Measurements on Na3SbO4 (P2/c) find a volume of 12.21 Å³/atom (diffraction).
Task: estimate the r2SCAN result for sodium orthoantimonate in #217.
Answer: average volume per atom 13 Å^3/atom

Q: What does r2SCAN give for Pb4CdS5 in #139 (+2% uniaxial deformation along [100])?
A: The average volume per atom is 26 Å^3/atom.

Task: estimate the MACE-MPA-0 (machine-learned potential) result for GaIn5Sb6 in #21 ((010) in-plane biaxial strain of +1%).
Answer: average volume per atom 35 Å^3/atom

Task: estimate the PET-OMat-S (machine-learned potential) result for GaZr6P2 in #189 ((0001) in-plane biaxial strain of +1.5%).
Answer: average volume per atom 20 Å^3/atom